Simulation summary

## nickeline (NiAs), initial space group P63/mmc
PBE+SOC results
D(E) averaged from about 0.2 eV below to about 0.2 eV above E_F: 0.599 states/eV per atom

## ZrRbCsBr3I3 [C2]
rSCAN results
hole eff. mass (directional harmonic avg.): 0.878 m_0

## Sc2Ca2CAs2 [P-6m2], under uniaxial strain of +1.2% in the [0001] direction
DFT-PBEsol results
energy relative to the unstrained structure: 0.885 meV per atom
longitudinal stress in uniaxial tension (+) or compression (−): 0.906 GPa

## VNbTiN3 [P3m1], (11-20) biaxial strain, ε_∥ = +1.6%, ε_⊥ = 0
DFT-PBE results
D(E) averaged from about 0.2 eV below to about 0.2 eV above E_F: 0.487 states/eV per atom
energy relative to the unstrained structure: 11.48 meV per atom
avg. in-plane stress (+ = tension): 11.45 GPa

## RhAl [P-6m2]
DFT-PBE results
ΔE_f: -0.77 eV per atom
expt.: RhAl (Pm-3m): formation enthalpy = -212.7 kJ/mol, or -1.102 eV/atom (powder, direct synthesis calorimetry)

## Pt3PdGeSi3 [Pm]
DFT-PBE results
D(E) averaged from about 0.2 eV below to about 0.2 eV above E_F: 0.259 states/eV per atom

## MgCd3ZnTe5 [Cm], +2% biaxial strain in the (001) plane, other dimensions held
DFT-r2SCAN results
nearest-neighbor distance averaged over all atoms: 2.786 angstrom
d_min(Mg–first shell): 2.822 angstrom
longest Mg bond length in the first coordination shell: 2.836 angstrom

## TaSTe [P-6m2]
optB88-vdW results
volume: 23.6 A^3/atom

## GeZrO3 [Pnma]
DFT-PBEsol results
volume: 12.4 A^3/atom

## PdSi [Pm-3m]
DFT-PBE results
ΔE_f: -0.25 eV per atom
expt.: PdSi (Pnma): formation enthalpy = -57.7 kJ/mol, or -0.299 eV/atom (298 K)

## hexagonal WO3 [P6/mmm]
PET-OMat-S (machine-learned potential) results
remark: doubtful
structural energy difference relative to the P1 form: -47.02 meV per atom

## ordered Ta0.4Nb0.6P [R-3m]
DFT-PBEsol results
calculated energy gap: 0.00 eV